| crystal | space group | case | method | remark | result | experiment |
|---|---|---|---|---|---|---|
| hexagonal ScCo<sub>6</sub>Ge<sub>6</sub> | P6/mmm | - | MACE-MPA-0 (machine-learned potential) | - | formation energy per atom -0.37 eV/atom | - |
| orthorhombic SrCo<sub>4</sub>BiO<sub>7</sub> | Cmc2<sub>1</sub> | - | PBE+U | - | unit-cell parameter a 6.384 Å; b-axis lattice constant 11.06 Å; c 10.55 Å | - |
| cubic LaIn<sub>3</sub> | Pm-3m | - | rSCAN | doubtful | mean Fermi speed 6.228 10⁵ m/s | - |
| full-Heusler Co<sub>2</sub>FeAl | - | - | revTPSS | doubtful | average DOS within approximately ±0.2 eV of the Fermi level 0.230 states/eV per atom; degree of spin polarisation around E<sub>F</sub> 83.88 % | - |
| orthorhombic InGa<sub>2</sub>AuSb<sub>4</sub> | Pmm2 | - | PET-OMat-S (machine-learned potential) | - | formation energy per atom -0.05 eV/atom | - |
| orthorhombic Ge<sub>2</sub>SnSiO<sub>8</sub> | Pmmm | - | r2SCAN meta-GGA | - | mass density 5.986 g/cm³; mean distance to the closest neighbouring atom 1.865 Å; unit-cell parameter a 2.914 Å; b-axis lattice constant 6.322 Å; c 6.326 Å; ⟨d<sub>NN</sub>⟩ (Ge site, 6-fold coordination) 1.905 Å | - |
| tetragonal HfNbN<sub>2</sub> | P4/mmm | - | AM05 | doubtful: it includes the strain energy of another functional's geometry | formation energy per atom -1.43 eV/atom | - |
| trigonal Pd<sub>2</sub>NiSi<sub>6</sub> | P-3m1 | - | DFT-LDA | - | formation energy per atom -0.33 eV/atom | - |
| orthorhombic TaRuRhCo | Pmmm | ε_[010] = +1.5%, uniaxial | GGA-PBEsol | - | longest center-to-vertex distance in the Ta coordination polyhedron 2.696 Å; average lateral strain -0.504 % | - |
| trigonal Pb<sub>2</sub>Bi<sub>2</sub>Se<sub>5</sub> | P-3m1 | - | r2SCAN+rVV10 | without LO-TO splitting | top zone-centre optical mode 174 cm-1 | - |
| WSe<sub>2</sub> | - | freestanding sheet | r2SCAN meta-GGA | - | E<sub>vac</sub> − E<sub>VBM</sub> 5.34 eV | - |
| NiAg3 | P4/mmm | -0.5% uniaxial strain along [110] | EAM (force field) | - | volume 15.9 A^3/atom | - |
| Y6TaNbO14 | C2/m | - | GGA-PBE | doubtful | average electron effective mass 2.53 m0 | - |
| ScTe | P63/mmc | started as P63/mmc | GGA-PBEsol | - | mass density 5.909 g/cm³; mean distance to the closest neighbouring atom 2.871 Å; unit-cell parameter a 4.054 Å; c 13.63 Å; min. NN distance for Sc 2.847 Å | a = 4.097, c = 13.602 Å (293 K, diffraction); ScTe (hexagonal, P63/mmc): density 5.65 g/cm³ (298 K) |
| trigonal InAl<sub>2</sub>As<sub>2</sub>Sb | P3m1 | - | GGA-PBEsol | - | formation energy per atom -0.24 eV/atom | - |
| hexagonal GaAs | P6<sub>3</sub>/mmc | - | GGA-PBEsol | - | volume 19.0 A^3/atom | GaAs (F-43m): volume 22.59 Å³/atom (diffraction) |
| orthorhombic TiVO<sub>4</sub> | Cmmm | ε_[010] = -2%, uniaxial | RPBE | - | magnetization M 0.17 μ_B/atom | - |
| orthorhombic InGa<sub>2</sub>As<sub>2</sub>Sb | Imm2 | - | PET-OMat-S (machine-learned potential) | without LO-TO splitting | top zone-centre optical mode 240 cm-1 | - |
| trigonal Hf<sub>2</sub>MoN<sub>3</sub> | P-3m1 | - | GGA-PBE | - | average DOS within approximately ±0.2 eV of the Fermi level 0.483 states/eV per atom | - |
| rhombohedral GeSb<sub>2</sub>Te<sub>4</sub> | R-3m | ε_[1-100] = -1.5%, uniaxial | MACE-MPA-0 (machine-learned potential) | - | volume 30.3 A^3/atom | - |
| half-Heusler ScPtSb | - | - | GGA-PBE | - | bulk modulus K 113 GPa | - |
| ilmenite-type LiNbO<sub>3</sub> | - | under 4 GPa pressure | GGA-PBEsol | without LO-TO splitting | top zone-centre optical mode 784 cm-1 | LiNbO3 (R-3) at ambient pressure: highest zone-centre phonon 738 cm⁻¹ (powder, Raman scattering) |
| Ga3Al2P4As | Cm | +3% uniaxial strain along [001] | GGA-PBEsol | - | calculated VBM–CBM gap 1.21 eV | - |
| tetragonal Au<sub>2</sub>BrF | I4<sub>1</sub>md | - | PBE+D3(BJ) | - | c<sub>13</sub> 23.98 GPa; c<sub>33</sub> 59.21 GPa; c<sub>44</sub> 4.14 GPa; Poisson's ratio (Hill) 0.397; aggregate compressional wave velocity V<sub>P</sub> 1.839 km/s; polycrystalline shear wave velocity 0.761 km/s | - |
| hexagonal In<sub>2</sub>SbI | P6<sub>3</sub>mc | - | HSE06 hybrid DFT | - | calculated VBM–CBM gap 0.80 eV | - |
| monoclinic Ta<sub>2</sub>VMn | P2/m | biaxially strained by +2% in the (001) plane, cell otherwise fixed | MACE-MPA-0 (machine-learned potential) | - | energy relative to the unstrained structure 16.98 meV atom⁻¹; average in-plane stress (tensile positive) 8.240 GPa | - |
| wurtzite InN | - | ε_[0001] = -0.5%, uniaxial | GGA-PBEsol | - | calculated VBM–CBM gap 0.00 eV | unstrained InN (P63mc): band gap 0.7 eV (300 K, direct) |
| GeTe | - | freestanding sheet, under an in-plane biaxial strain of -3% | RPBE | - | orientationally averaged effective hole mass (harmonic average) 0.098 m0; energy relative to the unstrained structure 13.27 meV atom⁻¹; mean in-plane stress (σ<sub>xx</sub> + σ<sub>yy</sub>)/2 (negative in compression) -1.501 N/m | - |
| Ti3MoCN3 | Amm2 | -3% (001) biaxial strain, out-of-plane dimension fixed | DFT-LDA | - | average DOS within approximately ±0.2 eV of the Fermi level 0.314 states/eV per atom | - |
| Pb2ZrSnO6 | Cm | +2.4% biaxial strain in the (001) plane | GGA-PBEsol | - | average electron effective mass 0.36 m0 | - |
| monoclinic ordered CdSe<sub>0.875</sub>Te<sub>0.125</sub> | C2/m | - | r2SCAN meta-GGA | - | formation energy per atom -0.60 eV/atom | - |
| monoclinic Li<sub>2</sub>TaNbO<sub>6</sub> | C2 | ε_[001] = +1%, uniaxial | GGA-PBEsol | - | volume 12.0 A^3/atom | - |